Calculated properties

| crystal | symmetry | case | measured | method | remark | result |
|---|---|---|---|---|---|---|
| ordered Sn0.5Ge0.125Si0.375 | Pm, No. 6 | - | - | revTPSS | - | ΔEf 0.14 eV/atom |
| zirconium nitride | P6_3/mmc, No. 194 | (10-10)-oriented surface, film thickness 11.0 Å | - | PBE+rVV10L | - | near-Fermi-level density of states (DOS, window half-width ≈ 0.2 eV) 0.410 states/eV per atom |
| ordered InTe0.5Se0.5 | P4/mmm, No. 123 | (110)-oriented surface, film thickness 6.1 Å | - | SevenNet-0 (machine-learned potential) | - | surface energy γ 0.07 J/m² |
| ordered YGa0.5Al0.5N2 | Cm, No. 8 | - | - | DFT-PBEsol | - | unit-cell edge length a 12.44 Å; cell length b 3.490 Å; cell parameter along the c axis 6.052 Å; mass per unit volume 4.780 g/cm³; mean nearest-neighbour distance 1.989 Å; β (conventional cell) 119.1 degrees |
| ordered W0.75Mo0.25Si2 | Cmmm, No. 65 | neutral vacancy on the W sublattice (V(W)) (site 2 of 2), 36-site supercell | - | DFT-PBE | - | near-Fermi-level density of states (DOS, window half-width ≈ 0.4 eV) 0.136 states/eV per atom |
| LaY2LuO6 | P3m1 | (11-20) surface, 7.4 Å film | - | DFT-PBEsol | - | ionisation energy 4.26 eV |
| MoSeTe | R3m, No. 160 | nanosheet, 1 ML | - | PET-OMAD-S+D3(BJ) (machine-learned potential) | - | ΔEf -0.26 eV/atom |
| BaSnS2 | P2_1/c, No. 14 | Sr substituting for Ba (Sr(Ba)), 1 out of 8 | undoped BaSnS2 (monoclinic, P21/c): band gap = 2.4 eV | HSE06@PBE | - | calculated largest eigenvalue gap in the neighborhood of the Fermi level 2.140 eV; calculated energy separation between the highest filled and lowest empty states 2.140 eV |
| graphite (carbon) | P6_3/mmc, No. 194 | nanosheet, 4L | - | rev-vdW-DF2 | - | cleavage energy 0.39 J/m² |
| m-zirconia | - | (010)-oriented surface, film thickness 10.4 Å | - | DFT-PBEsol | - | ionisation energy 3.60 eV |
| hexagonal nickel(II) telluride | - | neutral interstitial B atom (B(i)), +0.5% biaxial (0001) strain, 32-atom supercell, Te-rich conditions | - | optB86b-vdW | doubtful: it includes the strain energy of another functional's geometry | ΔEf 3.07 eV |
| Al2NP | P3m1, No. 156 | (11-20)-oriented surface, film thickness 3.5 Å | - | PBE+D3(BJ) | - | surface energy γ 0.79 J/m² |
| WSTe | P3m1, No. 156 | neutral vacancy on the Te sublattice (V(Te)) (site 3 of 4), pure-element reservoirs, 36-atom supercell | - | DFT-PBE | doubtful: it includes the strain energy of another functional's geometry | ΔEf 1.35 eV |
| C54 TiGe2 | Fddd | - | - | DFT-PBE | - | near-Fermi-level density of states (DOS, window half-width ≈ 0.2 eV) 0.355 states/eV per atom |
| titanium monosilicide | Cmmm, No. 65 | - | TiSi (orthorhombic, Pnma): density = 4.34 g/cm³ (printed as specific gravity) | DFT-PBEsol | - | unit-cell edge length a 3.614 Å; cell length b 4.131 Å; cell parameter along the c axis 3.784 Å; mass per unit volume 4.465 g/cm³; mean nearest-neighbour distance 2.616 Å; shortest interatomic distance d_min 2.616 Å |
| Ti2HfSnS8 | C222, No. 21 | - | - | DFT-PBE | - | ΔEf -0.97 eV/atom |
| hafnium oxide | Pca2_1, No. 29 | (100)-oriented surface, film thickness 7.8 Å | - | DFT-PBE | doubtful: it includes the strain energy of another functional's geometry | surface energy γ 1.16 J/m² |
| Sn3SSe2 | P-3m1, No. 164 | (10-10)-oriented surface, film thickness 10.8 Å | - | DFT-PBE | - | ionisation energy 4.47 eV |
| wurtzite zinc selenide | P6_3mc, No. 186 | (11-20)-oriented surface, film thickness 7.9 Å | ZnSe (F-43m): ionisation energy = 6.7 eV (sum of band gap and electron affinity) | HSE06@PBE | - | ionisation energy 6.52 eV |
| In3PAsSb | P3m1, No. 156 | (11-20)-oriented surface, film thickness 6.5 Å | - | HSE03 | - | E_vac − E_CBM 4.42 eV |
| scandium tantalate | I-4m2, No. 119 | - | - | DFT (r2SCAN) | doubtful | me* 0.51 m_e |
| zirconium carbide | - | thin film exposing the (001) face, ≈9 Å thick, Zr → V substitution at the outermost Zr sites | - | revPBE | - | near-Fermi-level density of states (DOS, window half-width ≈ 0.2 eV) 0.325 states/eV per atom |
| ordered GaSe0.25S0.75 | Cm, No. 8 | nanosheet, 2L | - | PBE+D3(BJ) | - | calculated direct gap Eg,dir 1.824 eV |
| ordered PbSe0.5Te0.5 | P1, No. 1 | neutral vacancy on the Pb sublattice (V(Pb)) (site 6 of 6), pure-element reservoirs, 24-atom supercell | - | DFT (r2SCAN) | - | ΔEf 2.33 eV |
| SnPtSe4 | C2/m, No. 12 | - | - | DFT-PBE | - | near-Fermi-level density of states (DOS, window half-width ≈ 0.2 eV) 0.114 states/eV per atom |
| hafnium germanate | I4_1/a, No. 88 | Nb substituting for Hf (Nb(Hf)), 1 out of 4 | - | DFT-PBE | - | energy of substitution 3.52 eV |
| ordered GaSe0.5S0.5 | - | neutral antisite S on the Se sublattice (S(Se)) in a sheet, 32-site supercell | - | DFT-PBEsol | - | calculated largest eigenvalue gap in the neighborhood of the Fermi level 2.156 eV; calculated energy separation between the highest filled and lowest empty states 2.156 eV |
| Hg3ZnTe4 | P-43m | Sb substituting for Te, 1 in 16 | - | DFT-PBEsol | - | unit-cell edge length a 6.394 Å; average bond length at the dopant site (4 nearest neighbors) 2.680 Å; change in cell volume per atom -0.401 % |
| ε-InSe | P-6m2 | sheet, 3 layers | InSe (P-6m2): optical gap = 2.84 eV (film, 1 layer, 300 K, photoluminescence) | DFT (LDA) | - | calculated energy band gap 0.59 eV |
| wurtzite ZnS | P63mc | (10-10) surface, 13.3 Å film | - | DFT-PBEsol | doubtful: it includes the strain energy of another functional's geometry | surface energy γ 0.47 J/m² |
| TiNbB2 | Amm2, No. 38 | (010)-oriented surface, film thickness 6.5 Å | - | DFT (r2SCAN) | - | surface energy γ 3.72 J/m² |
| gallium oxide | - | thin film exposing the (100) face, thickness: approx. 12 Å | - | DFT-PBEsol | - | ionisation energy 7.07 eV |